Calculated properties

We ran PBE on CsCu3S3 (P-62m) and found that its density is 3.02 g/cm³, its energy above competing phases is 58 meV/atom, its cohesive energy is 3.35 eV/atom and its states at Fermi level is 0.70 per eV per atom.

When Pb3CdO4 (lead cadmium oxide) (P63/m) is calculated with r2SCAN, the magnetic moment is 0.00 μB/atom.

When Na2PtP (sodium platinum phosphide) (Cmcm) is calculated with PBEsol, the formation energy is -0.47 eV/atom.

We ran r2SCAN on CsCl-type HoZn and found that its volume is 22.0 Å³/atom. Measurements on it find a volume of 22.33 Å³/atom (diffraction).

When LiRaCl3 (P4/mbm) is calculated with r²SCAN+rVV10, the density is 4.79 g/cm³ and the cohesive energy is 4.07 eV/atom.

We ran PBEsol on YHgTlPb (P42/mmc) and found that its mean linear thermal expansion at 300 K in the full quasi-harmonic approximation by PBEsol is 23.7 10⁻⁶/K, its share of the other modes' expansion at 300 K that stiffening modes cancel, by PBEsol is 0.0 % and its mismatch with 21 × 10⁻⁶/K of the mean linear thermal expansion at 300 K by PBEsol is 0.7 10⁻⁶/K.

When Al6Si4Sb (R-3c) (wavelength: 350, thickness: 10) is calculated with PBEsol, the yellowness b* is 0.00, the chroma C* is 0.00, the share of sunlight that a flat surface absorbs is 12 %, the transmittance of daylight through a film 10 nm thick is 8 %, the width of the hyperbolic range of photon energy is 0.00 eV and the contrast of the reflectance between polarisations at 350 nm is 2 points.

We ran r2SCAN on Li4RhGe (lithium rhodium germanide) (Immm) and found that its formation energy is -0.36 eV/atom.

We ran HSE06 on K2CuAuI4 (potassium copper gold iodide) (Fmm2) and found that its calculated least direct gap is 3.54 eV and its calculated band gap with spin-orbit coupling is 3.17 eV.

We ran a learned potential, Reuss's bound at 300 K, on a structure that the potential relaxed and DFT didn't on Cu3Si5P8 (C2) and found that its Reuss bulk modulus at 300 K by a learned potential is 103.4 GPa.

We ran r2SCAN on TlLaCd3Se5 (thallium lanthanum cadmium selenide) (R3m) and found that its electronic permittivity by r2SCAN is 6.85.

We ran PBEsol on hexagonal ZrP (P63/mmc) and found that its logarithmic mean energy of the phonons that couple is 21.4 meV and its product of λ and the phonons' mean square energy is 168 meV².

We ran r²SCAN, for the best-conducting or the mean polarisation on YNiSi (yttrium nickel silicide) (Pnma) (remark: above a zero of ε1 at 1.23 eV that is too damped to count) and found that its energy of the lowest plasmon for the best-conducting or the mean polarisation is 15.90 eV.

We ran PBEsol, Reuss's bound at 300 K on the Pr-Mg-Au-Hg compound Pr2MgAu4Hg2 (R-3m) and found that its Reuss bulk modulus at 300 K by PBEsol is 84.7 GPa.

When KAgY2S4 (potassium silver yttrium sulfide) (R-3m) is calculated with r2SCAN, the density is 3.98 g/cm³, the energy above competing phases is 17 meV/atom and the cohesive energy is 4.83 eV/atom.

When Tl-2201 (Tl2Ba2CuO6) (I4/mmm) is calculated with PBEsol, the formation energy is -1.48 eV/atom.